MnBiS2Cl (C2/m), biaxially strained by +1% in the (001) plane by PBE+U => magnetization M 1.00 μB per atom
Ga5AlBi6 (P3m1) by WC => theoretical energy gap 0.00 eV
Hf2Zr3O10 (I4/mmm) by MACE-MPA-0 (machine-learned potential) => V/N 11.2 Å3/atom
LuGaO3 (C2/m) by SevenNet-0 (machine-learned potential) (remark: without LO-TO splitting) => highest optical phonon frequency at Γ 687 cm-1
TaNbMo2 (P2/m), under uniaxial strain of +3.6% in the [100] direction by rSCAN => electronic density of states near the Fermi level (within about 0.2 eV) 0.637 states/eV per atom, average band velocity magnitude at EF 6.372 10⁵ m/s
PbHfO3 (P4mm) by PET-OMat-S (machine-learned potential) => V/N 14.5 Å3/atom [experimental value: PbHfO3 (Pbam): volume = 13.97 Å³/atom (diffraction)]
Mo3ReS4Te4 (Pm) by SCAN => electronic density of states near the Fermi level (within about 0.4 eV) 0.304 states/eV per atom
MgZnO2 (R-3m) by GW (G0W0@PBE) => theoretical minimum direct band gap 4.583 eV [experimental value: MgZnO2 (alloy, P63mc): band gap = 4.5 eV (film)]
Ti2YScO6 (P3m1), at 6 GPa by SevenNet-0 (machine-learned potential) => V/N 11.0 Å3/atom
SrGe6N8 (Imm2) by PBE (remark: doubtful: it includes the strain energy of another functional's geometry) => ΔEf -0.16 eV per atom
AsTaO4 (Cmmm), on the lattice of SbTaO4 by PBEsol (remark: without LO-TO splitting) => highest optical phonon frequency at Γ 652 cm-1
TiV3O8 (C2/m), [100], [010] shear strain component = +1.5% by PBEsol => magnetization M 0.25 μB per atom
LiNbCl6 (R-3), -0.8% uniaxial strain along [0001] by LDA => direction-averaged hole mass mh (harmonic mean) 0.983 m₀
SnO2 (P6_222) by PBEsol => V/N 22.7 Å3/atom [experimental value: SnO2 (P42/mnm): volume = 11.97 Å³/atom (diffraction)]
Pb2ZrTiO6 (I4/m), biaxially strained by +1.5% in the (001) plane by LDA => direction-averaged hole mass mh (harmonic mean) 0.605 m₀, elastic strain energy 5.124 meV atom⁻¹, avg. in-plane stress (+ = tension) 4.523 GPa
Li2H6SeSO10 (P1) by r2SCAN+D3(BJ)-ATM (remark: doubtful: this method may have relaxed the cell to another structure than the given one) => electron effective mass m* 0.84 m₀